In the lab, Sb (R-3m) shows a volume of 29.96 Å³/atom (4 K, diffraction). hybrid DFT (HSE06) predicts that rhombohedral Sb in R-3m has a volume of 31 A^3/atom.
rSCAN predicts that D019 Ti₃In in P6₃/mmc, hexagonal has a volume of 18 A^3/atom.
DD-RSH-CAM gives tetragonal Sr₂SH₂ in I4/mmm, tetragonal (at the lattice parameters of Ba₂SH₂) a calculated E_g^dir of 3.871 eV.
DFT (PBEsol) predicts that rhombohedral AlBN₂ in R3m, rhombohedral has a min. optical phonon freq. at Γ (imag. as negative) of 302.0 cm-1, a one-third of the trace of the high-frequency dielectric tensor of 4.834, a long-wavelength refractive index n_∞ averaged over polarisation directions of 2.199 and an optical birefringence (extraordinary minus ordinary) of -0.013.
Experiment gives CsI (Pm-3m) a band gap of 6.14 eV (9 K, three-photon spectroscopy). r²SCAN0 gives CsCl-type CsI a calculated bandgap of 5.9 eV.
DFT (r2SCAN) gives In2AlN2As in P3m1 a mass density of 5.691 g cm⁻³, an average nearest-neighbor distance of 2.117 Å, a unit-cell parameter a of 3.649 Å, a c lattice constant of 18.19 Å and an average nearest-neighbor distance at the 4-coordinate As site of 2.485 Å.
DFT (PBEsol) gives tetragonal SrCaSb in I4/mmm, tetragonal (4 GPa) a min. optical phonon freq. at Γ (imag. as negative) of 66.30 cm-1.
SCAN0 gives ZnGa4As4S in R3m a calculated bandgap of 2.2 eV.
PET-OMAD-S (machine-learned potential) gives YPtSb in F-43m (-1.5% uniaxial strain along [111]) a strain energy of 2.286 meV atom⁻¹ and a uniaxial stress (tension positive) of -2.125 GPa.
SG4 gives hexagonal BaBi in P6̄m2, hexagonal a calculated bandgap of 0.0 eV.
DFT (PBEsol) gives Y2LiSn in P4/mmm a volume of 25 A^3/atom.
DFT (r2SCAN) gives SnPbAuCl7 in P1 (remark: doubtful) an electron effective mass of 2.27 m₀.
PBEsol+D3 predicts that cubic BaSrAgBi in F4̄3m, cubic (remark: without LO-TO splitting) has a top zone-centre optical mode of 102 cm-1.
PET-MAD-S 1.6 (machine-learned potential) gives rhombohedral CsLi₂AsBr₆ in R3̄, rhombohedral a bulk elastic modulus of 14 GPa.
DFT (PBEsol) predicts that ScZrTi2As2 in I4mm (remark: without LO-TO splitting) has a top zone-centre optical mode of 338 cm-1.
N12-SX predicts that tetragonal BaCuAlSi₂ in I4̄m2, tetragonal (+1.6% axial strain along [001] at fixed cross-section) has a density of states within about 0.2 eV of the Fermi energy of 0.150 states/eV per atom.
HISS+SOC gives trigonal TaNbSi₃C₅ in P3m1, trigonal (3 GPa) (remark: doubtful: the average over energy may be far from the value at the Fermi level itself, and can even change the other way) a density of states within about 0.2 eV of the Fermi energy of 0.235 states/eV per atom.
DFT (PBEsol) predicts that CaScCu2Ge2 in P-3m1 has a single-crystal elastic constant C33 of 96.45 GPa, a single-crystal elastic constant C44 of 40.78 GPa, an intraband plasma frequency ω_p (isotropic average) of 3.566 eV, an ω_p (basal plane) of 3.856 eV, an intraband plasma frequency ω_p (E ∥ c) of 2.903 eV and a direction-averaged resistivity scaling figure of merit (ρ_0λ) of 19.22 10⁻¹⁶ Ω m².
DFT (r2SCAN) gives rhombohedral In₃Al₂P₃As₂ in R3m, rhombohedral a volume of 25 A^3/atom.
r²SCAN+SOC gives cubic TaInF₆ in Fm3̄m, cubic a volume of 26 A^3/atom.
DFT (r2SCAN) predicts that orthorhombic TaSi₂ in Cmcm, orthorhombic (at the lattice parameters of ZrSi₂) has a density of states within about 0.2 eV of the Fermi energy of 0.407 states/eV per atom.
MACE-MPA-0 (machine-learned potential) predicts that tetragonal Sc₃Pd₂Ni in P4/mmm, tetragonal (remark: without LO-TO splitting) has a top zone-centre optical mode of 213 cm-1.
N12 predicts that Ta3AlC2 in P63/mmc has a calculated bandgap of 0.0 eV.
WC predicts that orthorhombic Cs₂La₂ZnCdSe₆ in Amm2, orthorhombic has a calculated bandgap of 2.1 eV.
DFT (PBEsol) predicts that tetragonal Cr₃WSb₈ in P422, tetragonal has a density of states within about 0.4 eV of the Fermi energy of 0.633 states/eV per atom, a spin polarisation of the electronic states near the Fermi level of 23.35 %, a G_H of 43.40 GPa, a modulus of elasticity (Hill average) of 112.9 GPa, a max. Γ phonon freq. (computed cell) of 230.3 cm-1 and a maximum site-projected spin moment of 2.894 μ_B.
DFT (r2SCAN) predicts that rhombohedral LuScCS in R3m, rhombohedral has a volume of 16 A^3/atom.
DFT (r2SCAN) gives trigonal LiScSe₂ in P3̄m1, trigonal (at the lattice parameters of LiScS₂) an average nearest-neighbor distance of 2.614 Å and an average nearest-neighbor distance at the 6-coordinate Se site of 2.623 Å.
vdW-DF2 predicts that Sr2Mn2OTe2F2 in I4/mmm has a ΔE_f of -2.2 eV atom⁻¹.
DFT (PBEsol) gives rhombohedral Sc₂Pd₃Sn₂ in R3m, rhombohedral a min. optical phonon freq. at Γ (imag. as negative) of 68.89 cm-1, a ρ_ab (phonon-limited, 300 K) of 61.59 μΩ-cm, a 300 K lattice-scattering resistivity along c of 69.79 μΩ-cm, an electron-phonon coupling strength λ of 0.648 and a mean free path of electrons at 300 K of 2.759 nm.
hybrid DFT (HSE06) gives monoclinic Sn₂Ge₄Se₂TeS₃ in Cm, monoclinic (remark: doubtful: it relaxed to a cell whose proportions differ from the given one's by over 8%) an energy of mixing ΔE_mix (reference states: SnGe₂SeTe₂ and SnGe₂SeS₂, both in space group P3m1) of 15.71 meV atom⁻¹.
DFT (r2SCAN) gives tetragonal ordered Cd₀.₂Zn₀.₈Se in I4̄m2, tetragonal a volume of 24 A^3/atom.
DFT (r2SCAN) gives triclinic NaAgHgGeSSe₃ in P1, triclinic an average bond length from Na to its 4 closest atoms of 2.771 Å.